tetragonal BaAgSb (#109)
functional: PET-MAD-S 1.6 (machine-learned potential)
mean atomic volume: 32.0 Å³ per atom
experiment: BaAgSb (P63/mmc): volume 30.99 Å³/atom (diffraction)